Calculated properties

compound; space group; case; observed; theory; remark; result
hexagonal Ti5Si3 (pentatitanium trisilicide); P63/mcm; -; volume 15.57 Å³/atom (diffraction); DFT (PBEsol); -; volume 15.0 Å³ per atom
Ba2Gd5Sb3Te4; P3m1; (01-13) surface; -; r2SCAN meta-GGA; -; surface energy 0.56 J/m²
orthorhombic Sc2Hf3Ge4; Pnma; -; -; r2SCAN meta-GGA; -; mean energy of a set of vacancies 2.03 eV
trigonal Hf2Zr4Pb2SnC4; P3m1; -; -; r2SCAN meta-GGA; -; "shear modulus 84 GPa; Young's modulus 208 GPa"
rhombohedral ZrTiN2; R-3m; -; -; DFT (PBEsol); -; bulk modulus 277 GPa
Zr4Mn5Ni3; Amm2; -; -; r2SCAN meta-GGA; -; "largest atomic moment 3.25 μB; magnetisation 0.47 T; size of the spin polarisation at Fermi level 9 %; lead of parallel spins over the best other order -96 meV per magnetic atom"
orthorhombic Pt3Ge; Imma; -; -; r2SCAN meta-GGA; -; energy of formation -0.31 eV per atom
tetragonal Nb5Se2S2; P42/n; -; -; r2SCAN meta-GGA; -; net moment 0.00 μB per atom
monoclinic Zr19TiSnSb12N3; Cm; -; -; r2SCAN meta-GGA; -; calculated band gap 0.00 eV
monoclinic ScInSnS3; P21/m; -; -; r2SCAN+rVV10; -; "shear modulus 16 GPa; Young's modulus 41 GPa"
trigonal Zr30NiIn4CBi18; P31m; -; -; r2SCAN meta-GGA; -; net moment 0.00 μB per atom
orthorhombic Ge8AsTe; Cmc21; (011) face; -; r2SCAN+D4; may be polar; surface energy 0.98 J/m²
La2ThO3Te2; P4/nmm; -; -; r2SCAN meta-GGA; -; bulk modulus 49 GPa
tetragonal Si2BP; I-42d; -; -; r2SCAN meta-GGA; -; calculated band gap 0.56 eV
orthorhombic TiS5; Cmcm; -; -; r2SCAN+D4; -; energy of formation -0.67 eV per atom
Zr2Se3; Fddd; -; -; r2SCAN+rVV10; -; "density 6.09 g/cm³; cohesive energy 5.60 eV/atom; states at Fermi level 0.489 per eV per atom"
monoclinic KCuU2V2O12; Pc; -; -; r2SCAN meta-GGA; -; energy of formation -2.69 eV per atom
monoclinic Tl3ScIn2Se6; C2/m; -; -; QSGW; -; calculated band gap 0.77 eV
trigonal Ti5Nb4Pt6B18; P-3m1; (0001) face; -; r2SCAN meta-GGA; -; surface energy 1.54 J/m²
tetragonal Y3Pd8Si8; P4/mmm; -; -; r2SCAN meta-GGA; -; volume 17.6 Å³ per atom
perovskite SrBiO3; -; -; -; an optimally tuned hybrid with spin-orbit coupling; -; calculated band gap 1.25 eV
triclinic Ra2P2S6; P-1; -; -; r2SCAN+rVV10; -; volume 26.0 Å³ per atom
cubic YPd6Sn; Fm-3m; -; -; r2SCAN meta-GGA; -; "density 10.60 g/cm³; energy above competing phases 10 meV/atom; cohesive energy 4.67 eV/atom; states at Fermi level 0.20 per eV per atom"
M'-YTaO4; P2/c; -; -; r2SCAN meta-GGA; -; bulk modulus 156 GPa
La4Si4O13; P-1; -; -; r2SCAN meta-GGA; -; "density 4.72 g/cm³; energy above competing phases 26 meV/atom; cohesive energy 6.80 eV/atom"
monoclinic K8FeW3O16; P2/m; -; -; r2SCAN+U; -; "largest atomic moment 1.44 μB; magnetisation 0.00 T; lead of parallel spins over the best other order -2 meV per magnetic atom"
tetragonal CsNb2Ge2As2; I4/mmm; -; -; r2SCAN+rVV10; -; volume 21.4 Å³ per atom
MgSn(BO3)2; R-3; -; -; HSE06 hybrid DFT; -; "calculated least direct gap 5.93 eV; calculated band gap with spin-orbit coupling 5.85 eV"
monoclinic Ca5MgCd4O10; C2/m; -; -; r2SCAN+rVV10; -; bulk modulus 136 GPa
Ti2GeSi3; Amm2; (001) surface; -; r2SCAN meta-GGA; on the Si side of (001), next to Ti; "barrier to splitting adsorbed H2 in r2SCAN 0.63 eV; barrier to splitting gaseous H2 in r2SCAN 0.57 eV; transition-state energy for splitting H2 in r2SCAN 0.57 eV"
orthorhombic NdNiGe; Pnma; -; -; DFT (PBEsol); -; bulk modulus 95 GPa
Ni2Pt2Zn3Ge; P4/mmm; (001) surface, no spin; -; r2SCAN meta-GGA; -; work function 4.66 eV